First-principles data

Crystal	Symmetry	Method	Result	measured
tetragonal Ti$_3$RuPd$_2$	P4/mmm	r2SCAN	mean Bader basin volume (Ti) 10.2 Å³; mean Bader basin volume (Ru) 19.8 Å³; mean Bader basin volume (Pd) 20.9 Å³	-
Ca3Be2(HPO4)2(PO4)2·4H2O	P21/c	r2SCAN	volume 9.9 Å³ per atom	volume = 9.96 Å³/atom (diffraction)
monoclinic C$_{12}$H$_{14}$CaN$_2$O$_8$	C2/m	r2SCAN+rVV10	volume 9.4 Å³ per atom	-
Ba7In4Ge9	Fmm2	r2SCAN	nearest neighbours (Ge–Ge) 2.53 Å; nearest neighbours (In–Ge) 2.61 Å; nearest neighbours (Ba–Ge) 3.29 Å	-